Simulation summary

When Ni2Ge (dinickel germanide) [P63/mmc, no. 194] (same cell size and shape as Pt2Ge) is calculated with LAK, the magnetic moment is 0.26 μB/atom.
We ran DFT (r2SCAN) on Ba2SrMn3O7 [Pmmm, no. 47] and found that its magnetic moment is 0.98 μB/atom.
We ran PW91 on Mo2CoAl [F-43m] (on the lattice of Cr2CoAl) and found that its magnetic moment is 0.00 μB/atom.
When Fe2Co2N [P4/mmm] (-3.6% biaxial strain in the (001) plane) is calculated with DFT (PBE), the magnetic moment is 1.48 μB/atom.
When CoPd [Pm-3m] is calculated with DFT (r2SCAN), the magnetic moment is 1.20 μB/atom. As measured, CoPd (alloy, Fm-3m) has a saturation moment per atom of 1.165 μB (magnetic induction).
We ran DFT (PBE) on A-type praseodymium sesquioxide [P-3m1, no. 164] (-1% biaxial strain parallel to (10-10)) and found that its magnetic moment is 0.80 μB/atom.
When MnP (manganese monophosphide) [P63/mmc, no. 194] is calculated with optB88-vdW (remark: not the ground state), the magnetic moment is 0.93 μB/atom. When MnP (MnP type, Pnma) is measured, the saturation moment per atom is 0.645 μB (in a saturating field, ferromagnetic state; metamagnetic below 50 K).
We ran DFT (PBEsol) on Co2Pd [I4/mcm] and found that its magnetic moment is 1.35 μB/atom.
We ran DFT (PBEsol) on Cr2MnAs3 [P-3m1, no. 164] (remark: doubtful: the run may have ended in a false, metastable or unconverged electronic or spin state) and found that its magnetic moment is 0.60 μB/atom.
We ran optB88-vdW+U on Mn4Se3Te [Pmm2, no. 25] (uniaxial [100] strain of -1.2%) and found that its magnetic moment is 0.00 μB/atom.
We ran vdW-DF-C09 on La2CoSnO6 [P4/mmm, no. 123] (pressure: 3 GPa) (remark: doubtful) and found that its magnetic moment is 0.05 μB/atom.
When MnNiCoPd [P4mm, no. 99] is calculated with WC, the magnetic moment is 1.62 μB/atom.
We ran DFT (PBE) on K4CoBi2 [C2221] and found that its magnetic moment is 0.00 μB/atom.
We ran DFT (PBEsol) on EuCd2Ag3 [Cmmm, no. 65] and found that its magnetic moment is 1.18 μB/atom.
When Fe3Co8Pd [P2/m, no. 10] (-2% biaxial strain parallel to (010)) is calculated with DFT (PBEsol), the magnetic moment is 1.71 μB/atom.
We ran DFT (PBEsol) on MnRu3 [Pmmm, no. 47] and found that its magnetic moment is 0.40 μB/atom.